DFT-r2SCAN gives Sn12Fe4YCa3 [Pm-3n, No. 223] a G of 27 GPa and a modulus of elasticity of 70 GPa.
DFT-r2SCAN gives SrVO3 [P63/mmc] a G of 67 GPa and a modulus of elasticity of 174 GPa. Experimentally, SrVO3 (Pm-3m) has a shear modulus of 90 GPa and a Young's modulus of 224 GPa.
DFT-r2SCAN predicts that WTiC2 [R-3m, No. 166] has a G of 230 GPa and a modulus of elasticity of 557 GPa.
DFT-r2SCAN predicts that Sc3Li2AsS4 [R-3m, No. 166] has a G of 37 GPa and a modulus of elasticity of 92 GPa.
r2SCAN+U gives OsTiSrKO6 [F-43m, No. 216] a G of 115 GPa and a modulus of elasticity of 288 GPa.
DFT-r2SCAN predicts that TiSc3O2N2 [P4/mmm, No. 123] (no spin) has a G of 154 GPa and a modulus of elasticity of 375 GPa.
DFT-r2SCAN predicts that MnLiTe2 [Pnnm, No. 58] has a G of 20 GPa and a modulus of elasticity of 50 GPa.
DFT-r2SCAN gives Ni8LaSrB2 [P6/mmm, No. 191] a G of 72 GPa and a modulus of elasticity of 186 GPa.
DFT-r2SCAN predicts that CrIn3Mg2S8 [R-3m, No. 166] has a G of 30 GPa and a modulus of elasticity of 79 GPa.
DFT-r2SCAN predicts that FeGa2Ge [P42/mnm] has a G of 53 GPa and a modulus of elasticity of 138 GPa.
DFT-r2SCAN predicts that Al4Pt6PdY [I4/mmm, No. 139] has a G of 44 GPa and a modulus of elasticity of 122 GPa.
DFT-r2SCAN gives Mn2CaSi2 [I4/mmm, No. 139] a G of 59 GPa and a modulus of elasticity of 138 GPa.
r2SCAN+U gives Cu6FeSbO8 [C2/m] a G of 37 GPa and a modulus of elasticity of 102 GPa.
DFT-r2SCAN gives Ni4Co [R-3m, No. 166] a G of 106 GPa and a modulus of elasticity of 273 GPa.
DFT-r2SCAN predicts that SnPbMn6 [P-6m2, No. 187] has a G of 37 GPa and a modulus of elasticity of 94 GPa.
r2SCAN+U gives Tm2Cr2O7 [Cm] a G of 41 GPa and a modulus of elasticity of 112 GPa.
DFT-r2SCAN predicts that low-pressure Mg3BN3 has a G of 41 GPa and a modulus of elasticity of 110 GPa.
DFT-PBEsol predicts that antiperovskite SnCo3C has a G of 81 GPa and a modulus of elasticity of 219 GPa.
DFT-r2SCAN predicts that Be3Pd2Co [P-3m1, No. 164] has a G of 102 GPa and a modulus of elasticity of 255 GPa.
DFT-r2SCAN gives Co2K2O3 [C2/m, No. 12] a G of 13 GPa and a modulus of elasticity of 36 GPa.
r2SCAN+rVV10 predicts that Sb2Se2S [R-3m, No. 166] has a G of 23 GPa and a modulus of elasticity of 56 GPa.
DFT-r2SCAN predicts that ZrNb2Fe4Co [R3m] has a G of 76 GPa and a modulus of elasticity of 196 GPa.
DFT-r2SCAN gives Mo3VLi2N6 [P6_322, No. 182] a G of 176 GPa and a modulus of elasticity of 430 GPa.
DFT-r2SCAN predicts that HfCdMgLi2O5 [P1, No. 1] has a G of 71 GPa and a modulus of elasticity of 181 GPa.
DFT-r2SCAN predicts that senarmontite (Sb2O3) has a G of 14 GPa and a modulus of elasticity of 33 GPa.
r2SCAN+U predicts that MoPO4 [P-1] has a G of 55 GPa and a modulus of elasticity of 142 GPa.
DFT-PBEsol gives Bi2Sn2SrAs4 [P-3m1, No. 164] a G of 30 GPa and a modulus of elasticity of 74 GPa.
DFT-r2SCAN predicts that OsW3C4 [P-6m2, No. 187] has a G of 277 GPa and a modulus of elasticity of 677 GPa.
DFT-r2SCAN gives Nb3Ru5B2 [P4/mbm] a G of 158 GPa and a modulus of elasticity of 402 GPa.
r2SCAN+U+rVV10 predicts that MoF4 [I4/mmm, No. 139] has a G of 44.4 GPa and a modulus of elasticity of 109 GPa.
DFT-r2SCAN gives Rh7MnSc8 [Pm-3m, No. 221] a G of 56 GPa and a modulus of elasticity of 148 GPa.
DFT-r2SCAN gives LiBa3Ni2N3 [Cccm] a G of 29 GPa and a modulus of elasticity of 75 GPa.